monoclinic TaMn2S6 (No. 12), neutral sulfur vacancy defect (next to 3 Mn), 27-atom cell, μi = μi(pure element) by PET-OMat-S (machine-learned potential) (remark: doubtful: it includes the strain energy of another functional's geometry) -> defect formation enthalpy ΔHf 1.3 eV
tetragonal CaPt2AlSi (No. 129), neutral platinum vacancy defect (4-fold site), 30 atoms per supercell by DFT-r2SCAN -> electronic density of states near the Fermi level (within about 0.4 eV) 0.476 states/eV per atom
A15 Nb3Ge, germanium-site iron, 1-in-8 replacement by DFT-HSE06 -> electronic density of states near the Fermi level (within about 0.4 eV) 0.771 states/eV per atom
Fe5Co (P2/m) by EAM (force field) -> VRH shear modulus G 76.85 GPa, VRH Young's modulus 201.4 GPa, ν_VRH 0.310, longitudinal sound velocity vl (polycrystalline) 5.885 km s⁻¹, vt (polycrystal) 3.087 km s⁻¹, θD from the mean sound velocity 454.0 K
MgIrO4 (P21/c), (001) surface, 7.5 Å film by SG4 -> electronic density of states near the Fermi level (within about 0.2 eV) 0.738 states/eV per atom
(100)-oriented tetragonal La2NBi surface (No. 129), 4.8 Å slab by DFT-r2SCAN -> E_vac − E_CBM 2.3 eV
trigonal Ta2MoCo9 (No. 164), neutral tantalum vacancy defect, 36 atoms per supercell by DFT-r2SCAN (remark: doubtful: the average over energy may be far from the value at the Fermi level itself, and can even change the other way) -> electronic density of states near the Fermi level (within about 0.4 eV) 0.997 states/eV per atom
monoclinic YNi4Cu8 (No. 12), neutral copper vacancy defect (10-fold site), 26-atom cell, μi = μi(pure element) by r2SCAN+rVV10 -> defect formation enthalpy ΔHf 1.4 eV
(001)-oriented orthorhombic Ir2Rh surface (No. 71), 16.2 Å slab by optB86b-vdW -> electronic density of states near the Fermi level (within about 0.2 eV) 1.336 states/eV per atom
wurtzite-derived Mg2PN3 by PBEsol+SOC -> calculated maximum bandgap in the neighbourhood of the Fermi energy 3.639 eV, calculated HOMO-LUMO energy gap ΔEHL 3.639 eV; vs expt.: optical gap = 5.0 eV (at an unstated temperature, by diffuse reflectance spectroscopy)
Zr3VIn2C2 (P3m1), P substituting for C (next to 3 V and 3 Zr), 1 in 8 by DFT-r2SCAN (remark: doubtful: the cells may be in different spin or electronic states, so their differences needn't come from the stated change) -> substitution energy -0.6 eV
trigonal PdAl6Ge2 (No. 157), neutral palladium-on-aluminum antisite defect (11-fold site), 27 atoms per supercell by DFT-PBEsol -> electronic density of states near the Fermi level (within about 0.4 eV) 0.282 states/eV per atom
monoclinic CsBe2I5 (No. 5), neutral beryllium vacancy defect, 32 atoms per supercell by DD-r2SCANH -> calculated maximum bandgap in the neighbourhood of the Fermi energy 3.039 eV, calculated HOMO-LUMO energy gap ΔEHL 2.690 eV
(100)-oriented monoclinic TlCuBiCl6 surface (No. 5), 3.5 Å slab by GAM -> magnetic moment 0.1 μB/atom
TaNiGa (P-62m) by HISS -> calculated band-gap energy 0.0 eV
(010)-oriented monoclinic Cs2Al2P2S surface (No. 12), 7.9 Å slab by r2SCAN+SOC -> surface energy σ 0.4 J m-2
hexagonal Mg4IrPdIn2 (No. 187) by SG4 -> electronic density of states near the Fermi level (within about 0.4 eV) 0.446 states/eV per atom
SbS2 (C2/m), Sn substituting for Sb (site 2 of 2), 1 in 12 by r2SCAN+D3(BJ) -> calculated maximum bandgap in the neighbourhood of the Fermi energy 1.128 eV, calculated HOMO-LUMO energy gap ΔEHL 0.000 eV
tetragonal Zr3NbCu2 (No. 123) by HSE12s -> electronic density of states near the Fermi level (within about 0.2 eV) 1.089 states/eV per atom
rhombohedral BaSrPbV2O8 (No. 160) by GAM -> ΔEf -2.2 eV per atom
orthorhombic IrSn2Pb2 (No. 30) by DFT-r2SCAN (remark: doubtful) -> real part of the complex refractive index at 589 nm 3.265, extinction coefficient k at 589 nm 3.914
(100)-oriented tetragonal AgIn2AsSe2 surface (No. 119), 10.7 Å slab by PET-OMAD-S (machine-learned potential) -> surface energy σ 0.4 J m-2
(100)-oriented tetragonal Sc2MoGa5 surface (No. 107), 15.3 Å slab by vdW-DF-C09 (remark: doubtful: it includes the strain energy of another functional's geometry) -> surface energy σ 1.6 J m-2
tetragonal RhBi4 (No. 125) by DFT-r2SCAN -> average volume per atom 27 Å^3/atom